cubic Sm3Ru4Ge13 (space group Pm-3n) by the Hubbard-I limit (on PBEsol, with multiplets scaled to measurement) → f-ion oxidation state (Hubbard-I) 3, energy to transfer an electron from the valence band to the f shell (Hubbard-I) 1.3 eV